First-principles data

Q: What does HSE06 give for LaAsO4 (lanthanum arsenate) in I41/amd (ε_biax = -2% in the (001) plane)?
A: The unit cell dimension a is 7.255 Å, the lattice parameter c is 6.644 Å, the mass density is 5.277 g/cm3, the mean NN distance is 1.807 Å, the shortest bond length from La to its first coordination sphere is 2.401 Å and the longest La–neighbour distance in the first coordination sphere is 2.589 Å.

Q: What does PBEsol give for FePd6Sb in P4/mmm (ε_biax = +3% in the (001) plane)?
A: The unit cell dimension a is 4.042 Å, the lattice parameter c is 7.485 Å, the mass density is 11.09 g/cm3, the mean NN distance is 2.726 Å, the shortest bond length from Fe to its first coordination sphere is 2.698 Å and the longest Fe–neighbour distance in the first coordination sphere is 2.858 Å.

Q: What does r²SCAN give for Co2B in I4/mcm (at 7.5 GPa)?
A: The unit cell dimension a is 4.884 Å, the lattice parameter c is 4.214 Å, the mass density is 8.504 g/cm3, the mean NN distance is 2.100 Å, the shortest bond length from Co to its first coordination sphere is 2.100 Å and the longest Co–neighbour distance in the first coordination sphere is 2.672 Å.
In experiments on Co2B (C16 type, I4/mcm) at ambient pressure, a = 5.016, c = 4.221 Å. In experiments on Co2B (tetragonal, I4/mcm) at ambient pressure, the density is 8.05 g/cm³.

Q: What does r²SCAN give for AgAu2In2Pt in R3m (at 4.5 gigapascals)?
A: The unit cell dimension a is 4.092 Å, the lattice parameter c is 25.30 Å, the mass density is 12.58 g/cm3, the mean NN distance is 2.716 Å, the shortest bond length from Au to its first coordination sphere is 2.693 Å and the longest Au–neighbour distance in the first coordination sphere is 2.900 Å.

Task: estimate the r²SCAN result for B3O15P3PbSr2 in C2 (+3% axial strain in the [100] direction).
Answer: unit cell dimension a 12.27 Å, lattice constant b 6.814 Å, lattice parameter c 6.825 Å, mass density 4.351 g/cm3, mean NN distance 1.619 Å and shortest bond length from B to its first coordination sphere 1.431 Å

Task: estimate the r2SCAN+D3(BJ) result for W2MoReSe8 in Imm2 (+3% biaxial strain in the (010) plane).
Answer: unit cell dimension a 3.381 Å, lattice constant b 25.66 Å, lattice parameter c 5.902 Å, mass density 8.312 g/cm3, mean NN distance 2.529 Å and shortest bond length from Se to its first coordination sphere 2.492 Å

Q: What does HSE06 give for BrCaO6Rh in P312 (ε_biax = +1.2% in the (0001) plane)?
A: The unit cell dimension a is 5.071 Å, the lattice parameter c is 4.979 Å, the mass density is 4.775 g/cm3, the mean NN distance is 1.897 Å, the shortest bond length from Ca to its first coordination sphere is 2.380 Å and the longest Ca–neighbour distance in the first coordination sphere is 2.380 Å.

Task: estimate the r²SCAN result for Ge6Pt7Ti4 in Im-3m (at 2.5 gigapascals).
Answer: unit cell dimension a 8.127 Å, mass density 12.33 g/cm3, mean NN distance 2.615 Å and average nearest-neighbor distance at the 12-coordinate Ti site 2.894 Å

Q: What does HSE06+D3 give for Al2C6Cl10N2S4 in P-1 (at 0.5 gigapascals)?
A: The unit cell dimension a is 7.030 Å, the lattice constant b is 7.212 Å, the lattice parameter c is 11.34 Å, the mass density is 2.010 g/cm3, the mean NN distance is 1.756 Å and the shortest bond length from Cl to its first coordination sphere is 1.676 Å.
Measurements on Al2C6Cl10N2S4 (P-1) find a = 7.202, b = 7.229, c = 11.284 Å (293 K, X-ray diffraction, on the paper's own axes).

Task: estimate the r²SCAN result for CrScW4 in Cm (at 3 gigapascals).
Answer: unit cell dimension a 10.05 Å, lattice constant b 3.118 Å, lattice parameter c 6.311 Å, mass density 14.76 g/cm3, mean NN distance 2.648 Å and shortest bond length from Sc to its first coordination sphere 2.753 Å

Task: estimate the r²SCAN result for C3Ge4Si6Sn in Imm2.
Answer: unit cell dimension a 3.548 Å, lattice constant b 3.644 Å, lattice parameter c 36.24 Å, mass density 4.350 g/cm3 and mean NN distance 2.161 Å

Task: estimate the HSE06+D3 result for C12H4P2Se2 in P-1.
Answer: unit cell dimension a 4.084 Å, lattice constant b 8.644 Å, lattice parameter c 17.59 Å, mass density 1.980 g/cm3, mean NN distance 1.327 Å and shortest bond length from C to its first coordination sphere 1.079 Å

Q: What does r²SCAN give for MgSe5Sn4 in R-3m?
A: The unit cell dimension a is 4.184 Å, the lattice parameter c is 51.58 Å, the mass density is 5.695 g/cm3 and the mean NN distance is 2.940 Å.

Task: estimate the r²SCAN result for C3Ge3Si4 in Cm.
Answer: unit cell dimension a 18.37 Å, lattice constant b 3.350 Å, lattice parameter c 4.805 Å, mass density 4.258 g/cm3, mean NN distance 2.014 Å and lattice parameter β (conventional cell) 105.0 °

Q: What does r²SCAN give for Ca2NiO4 in I4/mmm (spins ferromagnetic)?
A: The unit cell dimension a is 3.691 Å, the lattice parameter c is 11.69 Å, the mass density is 4.228 g/cm3 and the mean NN distance is 1.988 Å.

Q: What does HSE06+D3 give for Ge2H6O2S in Cmcm (-2.25% uniaxial strain along [010])?
A: The unit cell dimension a is 7.846 Å, the lattice constant b is 9.293 Å, the lattice parameter c is 8.628 Å, the mass density is 2.274 g/cm3, the mean NN distance is 1.499 Å and the shortest bond length from Ge to its first coordination sphere is 1.514 Å.